DFT results

* Cr₂RuS₅ (C2/c): r2SCAN+rVV10 cell volume per atom 16.1 A^3/atom
* Ru₂InSb₅ (Pc): r2SCAN+rVV10 cell volume per atom 22.8 A^3/atom
* BaSrY₂S₅ (Pbam): r2SCAN cell volume per atom 26.8 A^3/atom
* SrSb2Te4 (Pnma): r2SCAN cell volume per atom 34.8 A^3/atom
* YCoTiI₇ (P3̄): r2SCAN+U+rVV10 cell volume per atom 36.2 A^3/atom
* Mg₂Cr₂S₅ (P2/m): r2SCAN+rVV10 cell volume per atom 18.3 A^3/atom
* CuAsS (Imm2): r2SCAN cell volume per atom 19.3 A^3/atom [experimental value: CuAsS (Pnma): volume = 19.37 Å³/atom (diffraction)]
* Cr₂SiBi (P4/nmm): r2SCAN+rVV10 cell volume per atom 17.4 A^3/atom
* Ca2MgMn2O2N2 (I4/mmm): r2SCAN cell volume per atom 12.6 A^3/atom
* Au₂SbSe₃ (P1̄): r2SCAN+rVV10 cell volume per atom 26.6 A^3/atom
* Sc₄ZrN₂ (C2/m): r2SCAN cell volume per atom 16.9 A^3/atom
* YAsS (Pnma): r2SCAN cell volume per atom 21.1 A^3/atom
* Ba₂NiAs₂ (Immm): r2SCAN cell volume per atom 26.4 A^3/atom
* CaCuZnMnSe₄ (Cm): r2SCAN cell volume per atom 23.1 A^3/atom
* SrCa3Cr4O8 (Pmm2): r2SCAN+U cell volume per atom 13.4 A^3/atom
* V2SiO6 (P21/c): r2SCAN+U cell volume per atom 10.5 A^3/atom
* ordered BiTe₀.₅Se₂.₅ (R3̄m): r2SCAN+rVV10 cell volume per atom 28.3 A^3/atom
* Mn₅ZnN₂ (Cmmm): r2SCAN cell volume per atom 12.0 A^3/atom
* CoSiTe₄ (P2/m): HSE06+D3 cell volume per atom 22.3 A^3/atom
* Y₃InN₄ (R3̄m): r2SCAN cell volume per atom 14.1 A^3/atom
* Ca4HfAs4 (Cc): r2SCAN cell volume per atom 26.6 A^3/atom
* MgCuZn₃ (R3m): r2SCAN cell volume per atom 14.6 A^3/atom
* Sr2LaO3 (R-3m): r2SCAN cell volume per atom 19.6 A^3/atom
* HfTa2Sn3 (Cmmm): r2SCAN cell volume per atom 22.3 A^3/atom
* BiAlO₃ (Cm): optB86b-vdW cell volume per atom 11.9 A^3/atom
* TlFeO₃ (R3c): r2SCAN+U cell volume per atom 11.8 A^3/atom [experimental value: TlFeO3 (Pnma): volume = 11.28 Å³/atom (diffraction)]
* Pd₂S (Imma): r2SCAN+rVV10 cell volume per atom 16.5 A^3/atom
* Nb₂N₃ (Immm), no spin: r2SCAN cell volume per atom 12.1 A^3/atom
* Sr₃GaO₂ (I4mm): r2SCAN cell volume per atom 21.2 A^3/atom
* full-Heusler Fe₂NbAl (Fm3̄m): r2SCAN cell volume per atom 12.7 A^3/atom
* La₂ZnRhSe₆ (P1̄): r2SCAN+rVV10 cell volume per atom 22.8 A^3/atom
* SiCO4 (I-4): PBE0 cell volume per atom 10.5 A^3/atom